First-principles data

When CsAsF6 (R-3, No. 148) (on the lattice of CsSbF6) is calculated with LDA (remark: without LO-TO splitting), the top zone-centre optical mode is 672 cm⁻¹.
We ran PBE on WC-type NbN (P-6m2, No. 187) (remark: without LO-TO splitting) and found that its top zone-centre optical mode is 516 cm⁻¹.
When Ga2Al3P4As (R3m, No. 160) is calculated with GFN1-xTB (tight binding) (remark: without LO-TO splitting), the top zone-centre optical mode is 423 cm⁻¹.
When ScGa2AlN4 (P-42m, No. 111) (at 8 GPa) is calculated with PBEsol (remark: without LO-TO splitting), the top zone-centre optical mode is 722 cm⁻¹.
When CuPt-ordered InP0.5As0.5 (R3m, No. 160) (+0.5% uniaxial strain along [0001]) is calculated with GFN1-xTB (tight binding) (remark: without LO-TO splitting), the top zone-centre optical mode is 326 cm⁻¹.
When ordered CdS0.5Se0.5 (P-4m2, No. 115) (+1% uniaxial strain along [100]) is calculated with PBEsol+D3 (remark: without LO-TO splitting), the top zone-centre optical mode is 271 cm⁻¹.
We ran PBEsol on lonsdaleite Ge (at 3 GPa) (remark: without LO-TO splitting) and found that its top zone-centre optical mode is 303 cm⁻¹. As measured, Ge (4-layer polytype, P63/mmc) at ambient pressure has a highest zone-centre phonon of 299 cm⁻¹ (powder, Raman).
When ordered Ge0.25Si0.75 (R3m, No. 160) (-1% biaxial strain in the (0001) plane) is calculated with LDA (remark: without LO-TO splitting), the top zone-centre optical mode is 512 cm⁻¹. Experiment gives Ge0.25Si0.75 (diamond-type random alloy, Fd-3m) a highest zone-centre phonon of 502 cm⁻¹ (film, 300 K, Raman scattering).
We ran MACE-MPA-0 (machine-learned potential) on GePb4C4Sn (Imm2) (remark: without LO-TO splitting) and found that its top zone-centre optical mode is 428 cm⁻¹.
When Cu2GaScO4 (P-3m1) is calculated with r²SCAN (remark: without LO-TO splitting), the top zone-centre optical mode is 753 cm⁻¹.
When marcasite-type RuSb2 (-1.5% biaxial strain in the (100) plane) is calculated with PBEsol (remark: without LO-TO splitting), the top zone-centre optical mode is 256 cm⁻¹.
We ran LDA on Li5InN2Te (P4/mmm, No. 123) (remark: without LO-TO splitting) and found that its top zone-centre optical mode is 794 cm⁻¹.
When GeSi2 (I-4m2, No. 119) is calculated with PET-OMat-S (machine-learned potential) (remark: without LO-TO splitting), the top zone-centre optical mode is 472 cm⁻¹.
We ran PET-OMat-S (machine-learned potential) on ordered W0.25Mo0.75N (P2/m, No. 10) (remark: without LO-TO splitting) and found that its top zone-centre optical mode is 600 cm⁻¹.
We ran PBEsol on Ca3CSe (Pm-3m, No. 221) (remark: without LO-TO splitting) and found that its top zone-centre optical mode is 386 cm⁻¹.
When chalcopyrite CuInSe2 (I-42d) (at 0.5 GPa) is calculated with SevenNet-l3i5 (machine-learned potential) (remark: without LO-TO splitting), the top zone-centre optical mode is 206 cm⁻¹. As measured, CuInSe2 (I-42d) at ambient pressure has a highest zone-centre phonon of 212 cm⁻¹ (unpolarised far-infrared reflectivity).
When RuIrGeSi (P4mm, No. 99) (+0.5% biaxial strain in the (001) plane) is calculated with SevenNet-l3i5 (machine-learned potential) (remark: without LO-TO splitting), the top zone-centre optical mode is 330 cm⁻¹.
We ran SevenNet-0 (machine-learned potential) on Mg2HfZrO6 (P4/mmm) (remark: without LO-TO splitting) and found that its top zone-centre optical mode is 842 cm⁻¹.
We ran rigid-ion Morse (force field) on TiSn3O8 (Immm, No. 71) (remark: without LO-TO splitting) and found that its top zone-centre optical mode is 879 cm⁻¹.
We ran PET-OMAD-S (machine-learned potential) on W3CrO12 (R-3, No. 148) (remark: without LO-TO splitting) and found that its top zone-centre optical mode is 993 cm⁻¹.
We ran MACE-MPA-0 (machine-learned potential) on ordered IrIn1.25Ga0.75 (P-43m, No. 215) (remark: without LO-TO splitting) and found that its top zone-centre optical mode is 182 cm⁻¹.
When rock-salt GaP (Fm-3m) is calculated with r²SCAN (remark: without LO-TO splitting), the top zone-centre optical mode is 115 cm⁻¹. Experiment gives GaP (zincblende, F-43m) a highest zone-centre phonon of 365 cm⁻¹ (quoted experimental phonon frequency).
We ran MACE-MPA-0 (machine-learned potential) on Cd2In2O5 (P63/mmc) (remark: without LO-TO splitting) and found that its top zone-centre optical mode is 546 cm⁻¹.
When PtMg2 (Fm-3m, No. 225) is calculated with MACE-MPA-0 (machine-learned potential) (remark: without LO-TO splitting), the top zone-centre optical mode is 250 cm⁻¹.